Computed values

1. Mg5ZnO6(100) [C2/m], film 12.7 angstroms in thickness: SevenNet-l3i5 (machine-learned potential) E_surf 0.86 J m-2
2. Al10InGaN12 [C2/m]: SevenNet-l3i5 (machine-learned potential) polycrystalline shear modulus in the Voigt-Reuss-Hill approximation 137.3 GPa, E_Hill 346.9 GPa, highest Γ-point phonon frequency of the simulation cell 813.5 1/cm, ΔE_mix vs. C2/m Al5InN6 and C2/m Al5GaN6 6.658 meV per atom
3. WC-type MoP: LDA electronic density of states near the Fermi level (within about 0.2 eV) 0.378 states/eV per atom, Fermi-surface average of vF 6.409 10⁵ m/s
4. spinel Lu2MgS4: PBEsol ρ_calc 5.212 g/cc, ⟨dNN⟩ 2.518 Å, lattice parameter a 10.86 Å, average bond length from Mg to its 4 closest atoms 2.465 Å; vs measured: a = 10.949 Å (diffraction)
5. WMoSe4 [P-6m2], neutral W vacancy, periodic cell with 24 atoms: LDA (remark: doubtful) total spin moment ms of the cell 0.013 μ_B
6. Ba2HfO4(001) [I4/mmm], film 6.8 angstroms in thickness: HSE06@PBE calculated band gap Eg 3.83 eV
7. MgZn4S4Se [R3m]: PBE lattice parameter a 3.915 Å, unit cell dimension c 48.38 Å, ρ_calc 3.825 g/cc, ⟨dNN⟩ 2.387 Å, shortest interatomic distance d_min 2.358 Å
8. PtCoGeSi [P4mm]: PBEsol E_form -0.37 eV atom⁻¹